Calculated properties

| crystal | space group | system | theory | remark | result | lab value |
|---|---|---|---|---|---|---|
| Si5C3Ge2 | I-4m2, no. 119 | -0.8% biaxial strain in the (001) plane | GFN1-xTB (tight binding) | - | energy relative to the unstrained structure 1.660 meV/atom; mean in-plane normal stress in the tension-positive convention -1.913 GPa | - |
| Au4GaAl3 | P4/mmm | - | HSE06 | - | density of states within about 0.2 eV of the Fermi energy 0.267 states/eV per atom | - |
| CdSr2O3 | Imm2, no. 44 | +1.6% biaxial strain in the (001) plane | PBEsol | - | energy relative to the unstrained structure 4.565 meV/atom; mean in-plane normal stress in the tension-positive convention 2.885 GPa | - |
| Ni2NbSi2 | I4/mmm, no. 139 | - | PBEsol | - | bulk modulus B 209 GPa | - |
| TiZrGeSe6 | R3 | - | PET-OMat-S (machine-learned potential) | doubtful: it includes the strain energy of another functional's geometry | heat of formation -0.80 eV/atom | - |
| Ni4HgCa | F-43m, no. 216 | - | HSE06 | - | calculated E_g 0.00 eV | - |
| MgZn5S4Se2 | P3m1 | +2% biaxial strain in the (0001) plane, other dimensions held | DD-PBE0 | - | calculated E_g 2.84 eV | - |
| HfHgLaP3 | P21/m, no. 11 | - | HSE06 | - | atomic volume 21.7 A^3/atom | - |
| OsCsF6 | R-3, no. 148 | - | HSE06 | doubtful: two programs disagree under PBEsol | length of lattice vector a 8.122 angstrom; shortest bond length from Cs to its first coordination sphere 3.198 angstrom; longest Cs bond length in the first coordination shell 3.390 angstrom | a = 7.85 Å (powder XRD) |
| Ga3BP3Sb | Amm2, no. 38 | - | PBEsol | without LO-TO splitting | highest optical phonon frequency at Γ 619 cm^-1 | - |
| NbZrBa2O6 | Fm-3m, no. 225 | at 2 GPa | SevenNet-0 (machine-learned potential) | - | atomic volume 14.7 A^3/atom | - |
| K2ZnGeO4 | I-4 | - | r2SCAN+D3(BJ) | - | static dielectric constant κ 8.5 | - |
| K2GeMoN4 | I-4, no. 82 | - | HSE06 | - | atomic volume 16.6 A^3/atom | - |
| HfGeSe4 | I41/a | - | HSE06 | - | density of states within about 0.4 eV of the Fermi energy 0.128 states/eV per atom | - |
| FePtNi10 | C2/m | - | r2SCAN+rVV10 | - | net magnetization 0.90 μB/atom | - |
| InHgPTe | R3m, no. 160 | - | PET-MAD-S 1.6 (machine-learned potential) | - | frequency of the lowest Γ-point optical mode (negative values denote imaginary frequencies) 31.98 cm^-1 | - |
| HfBaS3 | R-3c, no. 167 | - | PBEsol | without LO-TO splitting | highest optical phonon frequency at Γ 442 cm^-1 | - |
| InLaAlSr | P4mm, no. 99 | - | r²SCAN | - | ρ_0 × λ (∥ c) 15.74 10⁻¹⁶ Ω m² | - |
| AlSc3O | Pmmm, no. 47 | - | MACE-MPA-0 (machine-learned potential) | without LO-TO splitting | highest optical phonon frequency at Γ 436 cm^-1 | - |
| LaPtSb | F-43m | - | r²SCAN | - | C44 17.53 GPa; ν (Hill average) 0.364; aggregate compressional wave velocity V_P 3.688 km s⁻¹; speed of sound (shear waves, polycrystal) 1.706 km s⁻¹; Debye characteristic temperature from elastic data 191.6 K | - |
| W2IrPt | Pmm2 | - | PET-OMat-S (machine-learned potential) | - | VRH shear modulus G 160.1 GPa; isotropic Young's modulus in the Voigt–Reuss–Hill (VRH) scheme 407.2 GPa; ν (Hill average) 0.271; aggregate compressional wave velocity V_P 5.000 km s⁻¹; speed of sound (shear waves, polycrystal) 2.800 km s⁻¹; Debye characteristic temperature from elastic data 373.4 K | - |
| Ru9W2Mo | P-3m1, no. 164 | - | PET-MAD-S 1.6 (machine-learned potential) | without LO-TO splitting | highest optical phonon frequency at Γ 229 cm^-1 | - |
| In5N2PAs2 | R3m | - | rev-vdW-DF2 | - | density of states within about 0.2 eV of the Fermi energy 0.119 states/eV per atom | - |
| beta-V2O5 | P21/m, no. 11 | -2.4% biaxial strain in the (001) plane | HSE06+D3(BJ) | - | atomic volume 11.0 A^3/atom | unstrained V2O5 (Pmmn): volume 12.65 Å³/atom (diffraction) |